[PET-OMat-S (machine-learned potential)] cubic N4 Sc1 Ti3 (space group Pm3̄m, #221): volume = 10.0 A^3/atom
[MACE-MPA-0 (machine-learned potential)] monoclinic Ge1 Hf2 O8 Si1 (space group Pm, #6): volume = 10.7 A^3/atom
[PET-MAD-S 1.6 (machine-learned potential)] tetragonal O8 Pb1 Si1 Zr2 (space group I4̄m2, #119), +0.8% uniaxial strain parallel to [001]: volume = 12.5 A^3/atom
[CHGNet 0.3.0+D3(BJ) (machine-learned potential)] tetragonal Hf1 O6 Sr2 Ti1 (space group P4/mmm, #123): volume = 13.0 A^3/atom
[PET-OMAD-S (machine-learned potential)] vacancy-ordered double perovskite K₂SnBr₆ (space group Fm3̄m, #225): volume = 32.4 A^3/atom
[SevenNet-l3i5 (machine-learned potential)] hexagonal Au1 Mg3 (space group P6₃/mmc, #194), +0.8% isotropic strain within the (0001) plane: volume = 20.7 A^3/atom [expt.: unstrained Au1 Mg3 (P63/mmc): volume = 19.72 Å³/atom (diffraction)]
[MACE-MPA-0 (machine-learned potential)] trigonal In3 Ni1 Pd1 (space group P3m1, #156), +1.5% uniaxial strain parallel to [112̄0]: volume = 19.6 A^3/atom
[MACE-MPA-0+D3(BJ) (machine-learned potential)] orthorhombic Ca1 Ir1 O1 S2 (space group Cmcm, #63), at a pressure of 5 GPa: volume = 15.1 A^3/atom
[PBEsol] monoclinic Cu1 O8 Sc1 W2 (space group C2/c, #15): volume = 11.2 A^3/atom
[PBE] hexagonal Au1 Cd1 Sn2 (space group P6̄m2, #187), +1.2% uniaxial strain parallel to [112̄0]: volume = 25.9 A^3/atom
[PBE] zinc blende CdS (space group F4̄3m, #216): volume = 26.0 A^3/atom [expt.: volume = 24.81 Å³/atom (diffraction)]
[PBEsol] α-Si₃N₄, -3% isotropic strain within the (0001) plane: volume = 10.2 A^3/atom [expt.: unstrained Si3N4 (P31c): volume = 10.49 Å³/atom (diffraction)]
[GFN1-xTB (tight binding)] Ga4PAs3 (space group P3m1): volume = 23.6 A^3/atom
[PET-OMAD-S (machine-learned potential)] tetragonal C2 Nb1 Zr1 (space group P4/mmm, #123): volume = 11.8 A^3/atom
[PBEsol] tetragonal Hg1 Te2 Zn1 (space group P4̄m2, #115), +0.5% isotropic strain within the (001) plane: volume = 31.3 A^3/atom
[rigid-ion Morse (force field)] monoclinic Ge1 Mg2 O6 Sn1 (space group Cm, #8): volume = 11.9 A^3/atom
[SevenNet-l3i5 (machine-learned potential)] tetragonal Al8 Lu1 Re4 (space group I4/mmm, #139), at a pressure of 4 GPa: volume = 15.7 A^3/atom
[WC] YScN2 (space group P4/mmm): volume = 12.9 A^3/atom
[PET-OMAD-S (machine-learned potential)] CsCl-type LaMg, +0.5% isotropic strain within the (110) plane: volume = 30.2 A^3/atom [expt.: unstrained LaMg (Pm-3m): volume = 31.29 Å³/atom (diffraction)]
[SevenNet-l3i5 (machine-learned potential)] monoclinic Ge1 O6 Se2 (space group P2₁/c, #14): volume = 14.0 A^3/atom
[PBE] orthorhombic Hf1 Si4 Ta2 Ti1 (space group Pmm2, #25): volume = 16.3 A^3/atom
[GFN1-xTB (tight binding)] SiGe3 (space group P-6m2): volume = 23.7 A^3/atom
[Stillinger-Weber (force field)] Hg4S3Te (space group I-42m), Fmm2 order: volume = 27.0 A^3/atom
[PBEsol] Heusler Cu₂CoSn, at a pressure of 2 GPa: volume = 13.1 A^3/atom